Q: What does DFT-LDA give for rhombohedral NaLiNb2O6 (R3m)?
A: The theoretical bandgap is 2.37 eV.

Q: What does PBE0@PBE give for wurtzite cadmium(II) telluride (10-10) (P63mc) (15.9-Å-thick slab)?
A: The theoretical bandgap is 2.46 eV.
Experiment gives CdTe (P63mc) a band gap of 1.47 eV (film, UV-Vis absorption).

Q: What does DFT (PBE) give for InAlPSb (Pm)?
A: The theoretical bandgap is 0.00 eV.

Task: estimate the revPBE result for gallium monoarsenide (GaAs) (remark: doubtful: the gap is so narrow that the bands may be crossed or inverted).
Answer: theoretical bandgap 0.07 eV
Experiment gives it a band gap of 1.4 eV (cubic, 298 K).

Q: What does HSE06@PBE give for the (001) surface of rock-salt MgS (Fm-3m) (10.4 Å film)?
A: The theoretical bandgap is 4.01 eV.

Task: estimate the HSE06@PBE result for CsCl-type caesium bromide (110) (Pm-3m) (15.0-Å-thick slab).
Answer: theoretical bandgap 5.07 eV
Measurements on bulk CsBr (CsCl type, Pm-3m) find a band gap of 7.3 eV (mostly low-temperature values).

Task: estimate the HSE06@PBE result for trigonal MgZnO2 (P3m1).
Answer: theoretical bandgap 3.47 eV
In the lab, MgZnO2 (alloy, P63mc) shows a band gap of 4.5 eV (film).

Q: What does DFT (PBEsol) give for orthorhombic Pb3C2Sn (C2221)?
A: The theoretical bandgap is 0.00 eV.